As2S3 (P21/c) by HSE06+D3 => volume 22 Å³ per atom [measured: volume 23.38 Å³/atom (diffraction)]
Na2NbSbO6 (R3) by r2SCAN => volume 13 Å³ per atom
BaCaFe2O5 (P4/mmm) by r2SCAN+U => volume 13 Å³ per atom
ordered Ga0.5Al1.5O3 (Ia-3) by r2SCANh => volume 9 Å³ per atom
CuAl3PN5 (P2_1) by r2SCAN => volume 10 Å³ per atom
PmI3 (P63/mmc) by r2SCAN+D4 => volume 52 Å³ per atom
RaBaCuScO3Te (P4/nmm) by r2SCAN+rVV10 => volume 19 Å³ per atom
Ce5Cu2Th2O16 (Fddd) by r2SCAN+U => volume 13 Å³ per atom
Mg3NiO4 (Pm-3m) by r2SCAN+U => volume 9 Å³ per atom
MgSc2ZrTe6 (P-31m) by r2SCAN+rVV10 => volume 30 Å³ per atom
IrSi2 (Cmce) by r2SCAN => volume 15 Å³ per atom
Y2MgNSe2F (P2_1/m) by r2SCAN+rVV10 => volume 19 Å³ per atom